DFT-PBEsol predicts that Lu2NBi (space group P4/nmm) has a volume of 21.2 Å³ per atom.
MS-PBEl predicts that TlLiCu2Br4 (space group I222) has a volume of 31.1 Å³ per atom.
PET-MAD-S 1.6 (machine-learned potential) predicts that Mg2PtAg intermetallic (space group Cmmm) has a volume of 16.5 Å³ per atom.
AM05 gives BeZn4S5 (beryllium zinc sulfide) (space group I-4m2) a volume of 18.3 Å³ per atom.
PET-OMAD-S (machine-learned potential) predicts that LuMoO4Br (space group P-1) (+0.8% uniaxial strain along [001]) has a volume of 17.5 Å³ per atom.
DFT-PBEsol predicts that Al3GaN2AsP (space group Cm) has a volume of 15.4 Å³ per atom.
DFT-r2SCAN predicts that rutile GeO2 (under uniaxial strain of +2% in the [001] direction) has a volume of 9.4 Å³ per atom. As measured, unstrained GeO2 (P42/mnm) has a volume of 9.21 Å³/atom (diffraction).
PET-OMAD-S (machine-learned potential) predicts that ordered Y2NBr1.5Cl1.5 (space group Cm) has a volume of 24.2 Å³ per atom.
MACE-MPA-0 (machine-learned potential) predicts that AgCuIn2Se2S2 (space group P1) has a volume of 25.3 Å³ per atom.
HSE03 gives CdInPd3Si (cadmium indium palladium silicide) (space group R3m) a volume of 16.7 Å³ per atom.
DFT-r2SCAN predicts that TaTi2CN2 (space group Cm) has a volume of 10.4 Å³ per atom.
DFT-r2SCAN gives Mg3BN3 (space group P4/mmm) a volume of 10.7 Å³ per atom. When Mg3BN3 (P63/mmc) is measured, the volume is 12.46 Å³/atom (diffraction).
PET-OMAD-S (machine-learned potential) predicts that InGa2Sb3 (indium gallium antimonide) (space group I-4m2) has a volume of 30.5 Å³ per atom.
mBEEF predicts that VCr intermetallic (space group Pm-3m) has a volume of 11.9 Å³ per atom.
DFT (LDA) predicts that BaNi3 (space group R-3m) (-2% uniaxial strain along [0001]) has a volume of 17.7 Å³ per atom.
DFT-PBEsol gives Sr2Ta2O7 (strontium tantalum oxide) (space group Cmcm) (under 5 GPa pressure) a volume of 13.4 Å³ per atom. In the lab, Sr2Ta2O7 (Cmc21) at ambient pressure shows a volume of 13.84 Å³/atom (diffraction).
DFT-r2SCAN predicts that SrAg2SnSi (space group I4mm) has a volume of 22.8 Å³ per atom.
DFT-PBEsol predicts that Rb2MoCl4Br2 (space group I4/mmm) has a volume of 28.5 Å³ per atom.
vdW-DF2 predicts that ordered Mg0.5Hg0.5GeAs2 (space group I-4) (under uniaxial strain of +2.4% in the [001] direction) has a volume of 28.9 Å³ per atom.
PET-OMat-S (machine-learned potential) gives PtF3 (platinum fluoride) (space group R-3c) a volume of 14.2 Å³ per atom.
optPBE-vdW predicts that AgHg2BSe4 (space group I-4) ((001) plane strained biaxially by -1.6%) has a volume of 25.1 Å³ per atom.
DFT-PBEsol gives Cs4Cu3Ag intermetallic (space group Pmm2) ((001) plane strained biaxially by +1%) a volume of 37.7 Å³ per atom.
DFT-r2SCAN gives Cd2Zn2S3Te (space group R3m) (-3% biaxial strain in the (0001) plane) a volume of 23.5 Å³ per atom.
DFT-r2SCAN predicts that CuAl3P2Se2 (space group P-4m2) has a volume of 21.1 Å³ per atom.